compound & symmetry & system & theory & remark & result & experiment \\
\hline
AlFeMn₂V₂ & Cmcm & on the lattice of Nb2Mn2FeAl & PBEsol & doubtful & density of states within about 0.4 eV of the Fermi level 1.238 states/eV per atom; spin polarisation near the Fermi level 25.58 %; largest spin moment on one atom 1.693 μB & - \\
Sr4Ca2SnGeSe8 & C2/m & +1.2% shear strain between [001] and [010] & PBEsol & doubtful & hole mass (harmonic mean over directions) 0.762 m_e & - \\
ordered ZrAuAl₀.₂₅Ga₀.₇₅ & P4̄3m & +1% uniaxial strain along [001] & r2SCANh & - & onset of strong absorption (10 per μm) 1.440 eV; reflectance at 589 nm 47.83 %; refractive index at 589 nm 5.222; extinction coefficient at 589 nm 1.151; refractive index at 193 nm 1.673; extinction coefficient at 193 nm 2.066 & - \\
Cr3FeCo4 & P21/m & - & r2SCAN & - & volume 10.3 Å³/atom & - \\
carbon dioxide & P4₂/mnm & at 2 GPa & rVV10 & - & computed band gap 6.21 eV & - \\
Sn₂Tl₄FeSc₂ & I4/mmm & - & PBEsol+SOC & - & net moment 0.11 μB/atom & - \\
barium selenide & P6₃/mmc & - & r2SCAN & - & computed smallest direct gap 2.823 eV & BaSe (NaCl structure, Fm-3m): smallest direct gap 3.66 eV (2 K, at X) \\
Al₂YInN₄ & P3m1 & +3% biaxial strain in the (0001) plane & PBEsol & - & static permittivity 12.7 & - \\
C26H12F2N2O4 & P21/c & at 1 GPa & LMBJ & - & computed band gap 1.75 eV & - \\
arsenic dioxide & Pmna & at 3 GPa & r2SCAN+D4 & - & density of states within about 0.4 eV of the Fermi level 0.019 states/eV per atom & - \\
Cd₆S₂SeTe₃ & Cm & +2% biaxial strain in the (001) plane & mTASK & - & hole mass (harmonic mean over directions) 0.345 m_e & - \\
Co3Al4 & I4/mmm & -0.75% biaxial strain in the (001) plane & PBEsol+DMFT & - & largest lasting moment of a d shell in the paramagnet 0.515 μB; largest instantaneous moment of a d shell 1.414 μB; mass enhancement of the quasiparticles 1.974 & - \\
HgCd₅Se₃Te₃ & P3m1 & - & r2SCAN & - & computed smallest direct gap 0.231 eV & - \\
InTlK₂Sb₂ & Cm & - & r2SCAN & doubtful: the gap is so narrow that the bands may be inverted & mean electron mass 0.17 m_e & - \\
AlB₅N₆ & P3m1 & at 6 GPa & GW (G₀W₀@PBE) & - & computed smallest direct gap 6.245 eV & - \\
La₃PbTe₄ & Cmmm & - & PET-MAD-S 1.6 (machine-learned potential) & - & volume 34.6 Å³/atom & - \\
In₃PAs₂ & Pm & Pm order with 50% unlike pairs & HSE06 & - & computed band gap 0.65 eV & In3PAs2 (alloy, F-43m): band gap 0.7 eV (0 K, transmission edge and photoluminescence) \\
titanium monoboride & Pnma & +3% uniaxial strain along [100] & r2SCAN & - & lattice constant a 6.287 Å; lattice constant b 3.036 Å; lattice constant c 4.526 Å; density 4.512 g/cm³; mean distance to the nearest neighbour 2.087 Å; shortest distance from B to its first shell of neighbours 1.809 Å & TiB (Pnma): a = 6.14, c = 4.57 Å (polycrystal, Debye-Scherrer X-ray powder diffraction, on the paper's own axes); unstrained TiB (Pnma): density 4.5 g/cm³ \\
CuIn₄O₇ & C2/m & at 4 GPa & r2SCAN & - & lattice constant a 11.76 Å; lattice constant b 3.670 Å; lattice constant c 9.116 Å; density 6.797 g/cm³; mean distance to the nearest neighbour 2.008 Å; shortest distance from In to its first shell of neighbours 2.035 Å & - \\
C₂H₁₈CdN₂O₁₂S₂ & P1̄ & at 0.5 GPa & B3LYP+SOC & - & computed smallest direct gap 6.874 eV & - \\
Ni₇Ge₂Si₂ & P3m1 & at 3 GPa & r2SCAN & - & volume 11.5 Å³/atom & - \\
ZnLi₃Co₈Ge₄ & I4/mmm & - & MACE-MPA-0 (machine-learned potential) & - & bulk modulus 117 GPa & - \\
NiLaBaSbO₆ & Cm & - & HSE06 & - & net moment 0.20 μB/atom & - \\
Fe₃RhTa₄ & P4/mmm & - & PBEsol & - & density of states within about 0.2 eV of the Fermi level 0.902 states/eV per atom; spin polarisation near the Fermi level 37.90 %; largest spin moment on one atom 1.340 μB & - \\
Ca2Ni6SnC & R-3m & +2.4% biaxial strain in the (0001) plane, other dimensions held & r2SCAN & - & energy relative to the unstrained cell 12.67 meV/atom; mean in-plane stress, positive in tension 5.277 GPa & - \\
ordered MnRu₂Sb₀.₂₅As₀.₇₅ & Pm3̄m & -2.25% uniaxial strain along [001] & PBEsol+DMFT & - & computed band gap 0.00 eV & - \\
BaCu2SnS4 & I222 & at 2 GPa & PET-OMat-S (machine-learned potential) & - & volume 23.4 Å³/atom & - \\
Ga₂Ca₂O₅ & Ima2 & +1.2% uniaxial strain along [010] & HSE06 & - & onset of strong absorption (10 per μm) 5.470 eV; reflectance at 589 nm 8.877 %; refractive index at 589 nm 1.849; extinction coefficient at 589 nm 0.000; refractive index at 193 nm 2.156; extinction coefficient at 193 nm 0.256 & - \\
NbW₂ & Cmcm & - & HSE06 & - & computed band gap 0.00 eV & - \\
ordered Sn₀.₅Ge₀.₅ & Pmma & - & BLYP & - & transverse speed of sound in a polycrystal 2.197 km/s; elastic Debye temperature 226.9 K & - \\
Cu₂BaS₂ & I4/mmm & +1.5% uniaxial strain along [110], other dimensions held & PBEsol & without LO-TO splitting & top optical phonon 293 cm-1 & - \\
NiLaO₃ & P4/mbm & - & PBEsol & - & density of states within about 0.2 eV of the Fermi level 0.309 states/eV per atom; spin polarisation near the Fermi level -20.67 %; largest spin moment on one atom 0.268 μB & - \\